{"compound": "Li2RuO3 (lithium ruthenate)", "space_group": "C2/m, #12", "lab value": "Li2RuO3 (monoclinic dimerized honeycomb (valence bond crystal), P21/m): band gap = 0.11 eV (single crystal, 300 K, infrared reflectance with Tauc-Lorentz fit)", "method": "HSE", "theoretical band gap [eV]": 1.67}
{"compound": "Al2KCsCl8", "space_group": "R-3, #148", "method": "HSE", "theoretical band gap [eV]": 7.01}
{"compound": "InBa3Ge", "space_group": "Fmmm, #69", "method": "r²SCAN", "theoretical band gap [eV]": 0.00}
{"compound": "PdK2O2", "space_group": "Immm, #71", "method": "GW (G₀W₀@r2SCAN)", "theoretical band gap [eV]": 3.68}
{"compound": "AgScP2O7", "space_group": "P21/c", "method": "HSE", "theoretical band gap [eV]": 5.30}
{"compound": "CuFeCrSe4", "space_group": "P4122", "method": "HSE", "theoretical band gap [eV]": 0.00}
{"compound": "Sr4GeSi3", "space_group": "Pmm2", "method": "HSE", "theoretical band gap [eV]": 0.00}
{"compound": "La4SiTe3", "space_group": "I4/mmm, #139", "method": "HSE", "theoretical band gap [eV]": 0.00}